DFT results

DFT-LDA run on Sn3Cd5Se8 (R-3m) finished: computed band gap = 0.00 eV
r²SCAN run on CoNi2MgC (P4/mmm) (remark: doubtful: the cells may be in different spin or electronic states, so their differences needn't come from the stated change) finished: mean atomic volume = 10.7 A^3/atom
RPA@PBEsol run on PtCo4Ti (F-43m) (remark: doubtful: it includes the strain energy of another functional's geometry) finished: enthalpy of formation = -0.28 eV/atom
HSE12s run on PdNa2C2 (P-3m1), uniaxially strained by -2.4% along [0001] (remark: doubtful: the k-points may have missed a band edge, or a crossing of bands) finished: computed band gap = 1.58 eV [lab value: unstrained PdNa2C2 (P-3m1): smallest direct gap 2.09 eV (powder, diffuse reflectance)]
rVV10 run on ordered GeS1.5Te0.5 (Pm), in the Hf2S3Te lattice finished: N(E) within ~0.2 eV of EF = 0.339 states/eV per atom
GGA-PBEsol run on Pb2YSbO6 (C2/m), applied [001]–[010] shear of +4.5% (remark: without LO-TO splitting) finished: highest phonon wavenumber at q = 0 (without LO–TO splitting) = 724 1/cm
r²SCAN run on Al5Ga2P4Sb3 (R3m), (11-20) plane strained biaxially by +4.5%, remaining dimensions unchanged (remark: without LO-TO splitting) finished: highest phonon wavenumber at q = 0 (without LO–TO splitting) = 405 1/cm
mBEEF run on SiP (I4mm) finished: N(E) within ~0.2 eV of EF = 0.178 states/eV per atom, average vF = 15.36 10⁵ m/s
GGA-PBEsol run on TiZnO3 (Cmc21), uniaxially strained by +1.5% along [010] finished: lowest zone-center optical phonon frequency (negative if imaginary) = 31.50 1/cm, direction-averaged optical dielectric constant = 6.088, orientationally averaged refractive index in the long-wavelength limit = 2.467
GGA-PBEsol run on V5Cu (Cmmm) finished: mean atomic volume = 12.7 A^3/atom
r²SCAN run on ordered Hg0.25Zn0.75S0.5Te0.5 (R3m) finished: enthalpy of formation = -0.56 eV/atom
r²SCAN run on SnCu2Te3 (Imm2), biaxially strained by -1.6% in the (001) plane finished: distance from Te to its farthest first-shell neighbor = 2.855 Å, εzz (z normal to the (001) plane) = 1.875 %